First-principles data

crystal & space group & theory & volume per atom [Å³/atom] & experimental value \\
\hline
Mg$_2$CaEu$_3$ & P4/mmm & DFT (r2SCAN) & 36.9 & - \\
lonsdaleite germanium & - & DFT-LDA & 22.7 & Ge (Fd-3m): volume 22.64 Å³/atom (298 K, diffraction) \\